First-principles data

## sodium lanthanum titanate in P4/mmm, no. 123, ε_[110] = -1.6%, uniaxial
HSEsol results
calculated VBM–CBM gap: 3.41 eV

## Ni5Si in Pmmn, spins ferromagnetic
PBEsol results
calculated VBM–CBM gap: 0.00 eV

## Ruddlesden-Popper dibarium stannate
AM05 results
calculated VBM–CBM gap: 2.83 eV

## PtAg5 in P-62m, no. 189
HSE06 results
calculated VBM–CBM gap: 0.00 eV

## Hf5Cd4Al in P4/mmm, no. 123, +1% biaxial strain parallel to (001)
mBEEF results
calculated VBM–CBM gap: 0.00 eV

## TeO3 in R-3c
TPSSh results
calculated VBM–CBM gap: 2.49 eV
observed: band gap 3.1 eV (reanalysis of a published diffuse reflectance spectrum)

## Cd2Zn4S2TeSe3 in Cm
HSE06 results
calculated VBM–CBM gap: 1.77 eV

## In4Al2Sb3As3 in P-4m2, no. 115, -2.4% biaxial strain parallel to (001)
r2SCAN results
calculated VBM–CBM gap: 0.22 eV

## HfSn4S4Se6 in P3m1, no. 156, -1% biaxial strain parallel to (0001)
LDA results
calculated VBM–CBM gap: 0.26 eV

## C26H16Se2 in P21/c
MS0 results
calculated VBM–CBM gap: 2.41 eV

## Ba2HfO4 in I4/mmm, no. 139, -0.5% biaxial strain parallel to (110)
GLLB-SC results
calculated VBM–CBM gap: 6.28 eV

## CdHgZn2Te4 in Cm, no. 8, +0.5% biaxial strain parallel to (001)
LDA results
remark: doubtful: the gap is so narrow that the bands may be crossed or inverted
calculated VBM–CBM gap: 0.10 eV

## PbWF6 in I4/m, no. 87
PBEsol results
calculated VBM–CBM gap: 0.00 eV

## Mg6MnO8 in Fm-3m, no. 225, ε_[001] = -0.5%, uniaxial
PBE0-1/3 results
calculated VBM–CBM gap: 5.81 eV

## TlZnSbBr6 in P312, no. 149
DD-r²SCANH results
calculated VBM–CBM gap: 3.83 eV

## chromium diiodide in Cmc2_1, no. 36
rVV10 results
calculated VBM–CBM gap: 0.18 eV

## La2AgAuSn4 in Amm2, no. 38, cell parameters taken from La2AgAuGa4
HSE06 results
calculated VBM–CBM gap: 0.00 eV

## Ti5RuFe4 in P4/mmm, no. 123
PBEsol+DMFT results
calculated VBM–CBM gap: 0.00 eV

## YPd5Se in P4/mmm, no. 123, cell parameters taken from YPd5Te
BEEF-vdW results
calculated VBM–CBM gap: 0.00 eV

## PbZnTe2 in R3m, no. 160, -2% biaxial strain parallel to (0001)
GW (G₀W₀@r²SCAN) results
calculated VBM–CBM gap: 1.26 eV

## copper(I) dicyanamide in Cmcm, no. 63, [001]–[100] shear strain: +1.2%
r²SCAN+D3(BJ) results
calculated VBM–CBM gap: 2.32 eV

## SrCuSb2 in P4/nmm
OFR2 results
calculated VBM–CBM gap: 0.00 eV

## ZnN6 in C2, no. 5, -2% biaxial strain parallel to (001)
optPBE-vdW results
calculated VBM–CBM gap: 3.63 eV

## Cs3RhF6 in R-3, no. 148
GAM results
calculated VBM–CBM gap: 2.03 eV

## RbTe in P-62m, no. 189
LC-ωPBE results
calculated VBM–CBM gap: 6.04 eV

## Ge2H12Ga2N2 in P2_1/c, no. 14
HISS results
calculated VBM–CBM gap: 5.08 eV

## ZrCu3S4 in P-43m, no. 215, -1.5% biaxial strain parallel to (001)
TM results
calculated VBM–CBM gap: 0.00 eV

## B8N3As4Sb in P3m1, no. 156
TM results
calculated VBM–CBM gap: 0.00 eV

## RuCo5 in P-62m, no. 189
r2SCAN results
calculated VBM–CBM gap: 0.00 eV

## LiCd2GaTe4 in I-4
HSE06 results
calculated VBM–CBM gap: 1.85 eV

## Ba2HfSTe2Se in Immm
LDA results
calculated VBM–CBM gap: 0.20 eV

## Pt2NiPdO8 in P-1, no. 2
HSE12 results
calculated VBM–CBM gap: 2.23 eV